First-principles data

crystal & space group & case & functional & remark & result & measured \\
\hline
hexagonal diamond Si & P6$_{3}$/mmc, No. 194 & (0001) biaxial strain, ε = -1.5% & r²SCAN & without LO-TO splitting & top zone-centre optical mode 528 cm-1 & unstrained Si (4-layer polytype, P63/mmc): highest zone-centre phonon = 516 cm⁻¹ (powder, Raman at room temperature) \\
monoclinic HfZr$_{2}$O$_{6}$ & C2, No. 5 & uniaxial [100] strain of -2.4% & GGA-PBEsol & - & unit cell dimension a 10.41 Å; length of lattice vector b 6.234 Å; cell parameter along the c axis 6.847 Å; density ρ 3.415 g/cm3; avg. NN distance r$_{NN}$ 1.943 Å; shortest O–X distance (X in the first shell) 1.934 Å & - \\
tetragonal Co$_{2}$HfGa$_{2}$ & I4/mmm, No. 139 & - & MACE-MPA-0 (machine-learned potential) & - & B$_{0}$ 156 GPa & - \\
trigonal Te & P3$_{1}$21, No. 152 & - & RPBE & - & lowest zone-centre optic mode frequency (negative when imaginary) 83.51 cm-1 & - \\
monoclinic W$_{3}$Ag & P2/m, No. 10 & (010) biaxial strain, ε = +3% & PET-OMAD-S (machine-learned potential) & - & volume 16 Å3/atom & - \\
cubic Ba$_{2}$AgSb & Fm$\bar{3}$m, No. 225 & (001) biaxial strain, ε = +3% & PBE+D3 & doubtful & lowest zone-centre optic mode frequency (negative when imaginary) 61.80 cm-1 & - \\
orthorhombic Cu$_{2}$FeSnS$_{4}$ & Fmm2, No. 42 & (001) biaxial strain, ε = +1.5% & SevenNet-l3i5 (machine-learned potential) & - & volume 20 Å3/atom & unstrained Cu2FeSnS4 (P-42m): volume = 19.84 Å³/atom (diffraction) \\
hexagonal B$_{2}$NSb & P$\bar{6}$m2, No. 187 & - & LDA+SOC & - & ΔE$_{f}$ 1.5 eV/atom & - \\
MgCdZn2O4 & Pmm2 & -3% biaxial strain in the (100) plane & DFT-LDA & - & distance from oxygen to the furthest atom in its first coordination sphere 2.145 Å; ε$_{zz}$ (z normal to the (100) plane) 3.380 % & - \\
cubic GeS & F$\bar{4}$3m, No. 216 & - & GGA-PBE & doubtful: the gap is so narrow that the bands may be crossed or inverted & theoretical smallest direct gap 0.925 eV & GeS (Pnma): smallest direct gap = 1.7 eV (single crystal, 20 K, photoreflectance) \\
bcc Ag & - & - & GGA-PBE & - & D(E) averaged from about 0.2 eV below to about 0.2 eV above E$_{F}$ 0.288 states/eV per atom; avg. Fermi velocity v$_{F}$ 13.70 10⁵ m/s; elastic constant C$_{11}$ 82.95 GPa; elastic constant C$_{12}$ 91.76 GPa; elastic constant C$_{44}$ 52.99 GPa & - \\
orthorhombic HfFe$_{6}$Ga$_{6}$ & Immm, No. 71 & - & GGA-PBE & - & volume 14 Å3/atom & - \\
rocksalt YS & Fm$\bar{3}$m, No. 225 & - & PET-OMAD-S (machine-learned potential) & - & volume 20 Å3/atom & volume = 20.65 Å³/atom (diffraction) \\
orthorhombic CsCaI$_{2}$Br & Pmmm, No. 47 & (001) biaxial strain, ε = -2% & GGA-PBEsol & - & average high-frequency dielectric constant 3.603 & - \\
tetragonal SrMnSn$_{2}$ & I4/mmm, No. 139 & - & r²SCAN & not the ground state & ΔE$_{f}$ -0.3 eV/atom & - \\
BaCaTi2O6 & P4/mmm & +1% uniaxial strain along [110] & r²SCAN & - & unit cell dimension a 3.946 Å; cell parameter along the c axis 7.828 Å; density ρ 5.028 g/cm3; avg. NN distance r$_{NN}$ 2.108 Å; shortest Ba–X distance (X in the first shell) 2.773 Å; distance from barium to the furthest atom in its first coordination sphere 2.855 Å & - \\
rhombohedral LiSbS$_{2}$ & R$\bar{3}$m, No. 166 & - & RPBE & doubtful: it includes the strain energy of another functional's geometry & ΔE$_{f}$ -0.6 eV/atom & - \\
tetragonal MgAl$_{2}$ZrO$_{6}$ & P4/mmm, No. 123 & - & PW91 & - & ΔE$_{f}$ -2.9 eV/atom & - \\
monoclinic Au$_{2}$Ag$_{3}$In$_{5}$Bi$_{2}$ & Cm, No. 8 & - & optB88-vdW & - & D(E) averaged from about 0.4 eV below to about 0.4 eV above E$_{F}$ 0.365 states/eV per atom & - \\
rhombohedral Cr$_{3}$FeO$_{6}$ & R3, No. 146 & (0001) biaxial strain, ε$_{∥}$ = -3%, ε$_{⊥}$ = 0 & GGA-PBE & - & largest atomic spin magnetic moment 3.718 μB; mean in-plane stress (negative in compression) -14.67 GPa & - \\
rhombohedral Re$_{3}$O$_{4}$ & R$\bar{3}$m, No. 166 & under 6 GPa & GGA-PBEsol & - & D(E) averaged from about 0.4 eV below to about 0.4 eV above E$_{F}$ 0.443 states/eV per atom & - \\
orthorhombic SrZrSi$_{2}$ & Amm2, No. 38 & - & GGA-PBEsol & - & B$_{0}$ 61 GPa & - \\
Heusler FeCo$_{2}$Ge & Fm$\bar{3}$m, No. 225 & - & GGA-PBEsol & - & magnetic moment per atom 1.4 μ_B/atom & net moment = 1.44 μB/atom \\
Al$_{3}$BiO$_{6}$ & No. 8 & - & r²SCAN+D4 & - & theoretical smallest direct gap 1.894 eV & - \\